Compound  Symmetry  System  Functional  Remark  Result  observed
cubic NbIrCu4 intermetallic  F-43m  -  LDA  doubtful: the average over energy may be far from the value at the Fermi level itself, and can even change the other way  density of states within about 0.2 eV of the Fermi level 0.223 states/eV per atom  -
La3In2  I4/mmm  -  HSEsol  -  lowest optical phonon at the zone centre (negative if imaginary) 18.84 cm⁻¹  -
tetragonal ordered Ga0.5Al0.5N  P4/nmm  -  PET-OMat-S (machine-learned potential)  -  mean lattice thermal conductivity at 300 K 12.43 W/(m K); lattice thermal conductivity across the c axis at 300 K 13.22 W/(m K); lattice thermal conductivity along the c axis at 300 K 10.84 W/(m K); mean lattice thermal conductivity at 300 K with a single isotope of each element 12.49 W/(m K)  -
rhombohedral LaAgZn2 intermetallic  R-3m  -  PBEsol  -  elastic constant C13 55.22 GPa; elastic constant C33 63.18 GPa; elastic constant C44 23.19 GPa; Drude plasma energy (mean over directions) 4.553 eV; Drude plasma energy (in the basal plane) 5.042 eV; Drude plasma energy (along c) 3.367 eV  -
tetragonal Na2InAlSe4 (sodium indium aluminum selenide)  I-4  -  WC  doubtful: it relaxed to a cell whose proportions differ from the given one's by over 8%  formation energy -0.94 eV per atom  -
orthorhombic MnNi4 intermetallic  Immm  -  r2SCAN  without LO-TO splitting  highest zone-center phonon frequency 284 cm⁻¹  -
rhombohedral Sb4Te3  R-3m  P = 1.5 GPa  r2SCAN+D3(BJ)  -  density of states within about 0.2 eV of the Fermi level 0.083 states/eV per atom  -
orthorhombic VRh2Ag intermetallic  Ama2  -  vdW-DF-cx  doubtful: it includes the strain energy of another functional's geometry  formation energy -0.06 eV per atom  -
cubic LiMgZrAu intermetallic  F-43m  -  WC+SOC  -  calculated smallest direct gap 0.161 eV  -
triclinic WTiZrSnS8  P-1  -  r2SCAN+D3(BJ)-ATM  doubtful: the cell and its end members may not have kept one structure  energy of mixing from WTiSn2S8 and WTiZr2S8 in the C2/m structure 1.295 meV/atom  -
tetragonal Sr4PbTe5 (strontium lead telluride)  I4/m  -  SOGGA11  -  volume 37.5 Å³ per atom  -
tetragonal Zn2GaAl2 intermetallic  I4/mmm  -  PBEsol  without LO-TO splitting  highest zone-center phonon frequency 325 cm⁻¹  -
3R-tungsten(IV) sulfide  R3m  uniaxial [1-100] strain of -2.4%  optB86b-vdW  -  volume 17.7 Å³ per atom  unstrained WS2 (R3m): volume = 17.74 Å³/atom (diffraction)
rhombohedral AuIrS2 (gold iridium sulfide)  R-3m  -  LDA  -  formation energy -0.41 eV per atom  -
Na4SiCN4  C2/m  -  PBEsol+D3(BJ)  doubtful: it includes the strain energy of another functional's geometry  formation energy -0.45 eV per atom  -
rhombohedral hafnium(IV) sulfide  R-3m  P = 1.5 GPa  r2SCAN+D3(BJ)  -  volume 21.8 Å³ per atom  -
MgAu2Al  P4/mmm  -  r2SCAN  -  lattice constant a 3.170 Å; lattice constant c 6.682 Å; density 11.01 g/cm³; mean distance to the nearest neighbour 2.758 Å  -
MgPb3O4  P-43m  -  HSE06  -  lowest optical phonon at the zone centre (negative if imaginary) -182.5 cm⁻¹  -
hexagonal triberyllium diphosphide  P63/mmc  -  r2SCAN  -  calculated band gap 1.54 eV  -
cubic NbRhSi (niobium rhodium silicide)  F-43m  -  HSE06  -  calculated smallest direct gap 1.546 eV; hole mass (harmonic mean over directions) 0.437 m_e  -
Si4GeSn3  R3m  -1% biaxial strain in the (0001) plane  r2SCAN  -  volume 25.2 Å³ per atom  -
trigonal Sn2CdS2Se  P3m1  -  rev-vdW-DF2  -  volume 25.0 Å³ per atom  -
TiAl3-type Pd3In  -  uniaxial [110] strain of +2.25%  PBEsol  -  density of states within about 0.2 eV of the Fermi level 0.405 states/eV per atom; mean Fermi velocity 6.405 10⁵ m/s; energy relative to the unstrained cell 2.509 meV/atom; uniaxial stress, positive in tension 2.183 GPa  -
RbKLiRhH6  P3m1  -  PBEsol  -  bulk modulus 17 GPa  -